Computed values

According to TM, YMn2SiP (space group I4mm, No. 107) has a calculated bandgap energy of 0.00 eV.
At the hybrid DFT (HSE06) level, ZrSiC2 (space group Pmn21) shows a calculated bandgap energy of 0.00 eV.
At the MS2 level, Zn2SnTe2Se2 (space group P2, No. 3) (pressurized to 6 GPa) shows a calculated bandgap energy of 0.00 eV.
According to optB88-vdW, ScRuGa (space group Cmcm, No. 63) has a calculated bandgap energy of 0.00 eV.
At the hybrid DFT (HSE06) level, Cu2GeS3 (copper germanium sulfide) (space group Imm2, No. 44) (remark: doubtful) shows a calculated bandgap energy of 0.75 eV. Experiment gives Cu2GeS3 (Cc) a band gap of 1.59 eV (exciton photoluminescence).
According to RS-DDH, ordered Ga0.25Al0.75N (space group P-43m, No. 215) has a calculated bandgap energy of 5.03 eV. When Ga0.25Al0.75N (alloy, wurtzite, P63mc) is measured, the band gap is 5.25 eV (film, 300 K, deep-UV photoluminescence).
According to LDA (VWN)+SOC, LiCaAs (space group P-6m2, No. 187) has a calculated bandgap energy of 0.20 eV.
At the hybrid DFT (HSE06) level, V2Pd (space group Fmmm, No. 69) shows a calculated bandgap energy of 0.00 eV.
At the DFT (LDA) level, MgSnF6 (magnesium hexafluorostannate) (space group P312, No. 149) shows a calculated bandgap energy of 5.06 eV.
At the TPSS level, SrAg2Y (space group Fm-3m, No. 225) shows a calculated bandgap energy of 0.00 eV.
At the hybrid DFT (HSE06) level, Zr3MoAu2 (space group P4/mmm, No. 123) shows a calculated bandgap energy of 0.00 eV.
At the hybrid DFT (HSE06) level, MoN (molybdenum mononitride) (space group P63/mmc, No. 194) (pressurized to 4.5 GPa) shows a calculated bandgap energy of 0.00 eV. When MoN (hexagonal, ordered, P63mc) at ambient pressure is measured, the band gap is 0 eV (a metal, no gap).
According to rVV10, Ti2WMoS2Se6 (space group Pmm2, No. 25) has a calculated bandgap energy of 0.00 eV.
According to SOGGA, Zr3Sn2S5Se5 (space group P3m1, No. 156) has a calculated bandgap energy of 0.17 eV.
According to DFT-PBEsol, MoCuNi2 (space group I4/mmm, No. 139) (same cell size and shape as MoPtNi2) has a calculated bandgap energy of 0.00 eV.
At the B3PW91 level, PbHg7SSe7 (space group P3m1, No. 156) (remark: doubtful) shows a calculated bandgap energy of 0.65 eV.
At the hybrid DFT (HSE06) level, SrCuBiS3 (space group Cmcm) shows a calculated bandgap energy of 2.32 eV.
At the DD-r2SCANH level, Al4As3Sb (space group Pmm2) shows a calculated bandgap energy of 1.60 eV.
At the HISS level, SrPtGa2Si (space group I4mm, No. 107) (same cell size and shape as SrPtAl2Si) shows a calculated bandgap energy of 0.00 eV.
At the mBEEF level, CsYSnCl6 (space group P312) (-2.25% biaxial strain in the (0001) plane, other dimensions held) shows a calculated bandgap energy of 4.36 eV.
According to DD-RSH-CAM, La6BiAsO12 (space group R-3) has a calculated bandgap energy of 4.09 eV.
According to hybrid DFT (HSE06), Mg3WP3 (space group Cmcm, No. 63) has a calculated bandgap energy of 0.00 eV.
At the revM11 level, Cd2SiTe4 (space group I-42m, No. 121) shows a calculated bandgap energy of 6.30 eV.
According to SCAN, TaCrN (space group P4/nmm, No. 129) (same cell size and shape as ZrCrN) has a calculated bandgap energy of 0.00 eV.
At the rSCAN level, NiAl (nickel monoaluminide) (space group P3m1, No. 156) shows a calculated bandgap energy of 0.00 eV. When NiAl (CsCl structure, Pm-3m) is measured, the band gap is 0 eV (metallic, no gap).
According to OFR2, L21 TiRu2Ge (remark: doubtful: the gap is so narrow that the bands may be crossed or inverted) has a calculated bandgap energy of 0.02 eV.
According to WC, Cd6Ga2N (space group Fm-3m, No. 225) (same cell size and shape as Mg6Ga2N) has a calculated bandgap energy of 0.00 eV.
At the hybrid DFT (HSE06) level, SrLi2GeS2Se2 (space group C2, No. 5) (under biaxial strain of +2% in the (001) plane, other dimensions fixed) shows a calculated bandgap energy of 2.63 eV.
At the hybrid DFT (HSE06) level, ordered Cs0.75Rb0.25Au (space group Pm-3m, No. 221) shows a calculated bandgap energy of 2.31 eV.
According to DFT-PBEsol, Ti2ZnAl (space group P4/mmm, No. 123) has a calculated bandgap energy of 0.00 eV.
At the HSE06+D3(BJ) level, ZrPt2S3Se3 (space group P3m1, No. 156) (remark: doubtful: the gap is so narrow that the bands may be crossed or inverted) shows a calculated bandgap energy of 0.08 eV.
According to hybrid DFT (HSE06), RbScO2 (space group P63/mmc, No. 194) (pressurized to 3 GPa) has a calculated bandgap energy of 5.10 eV.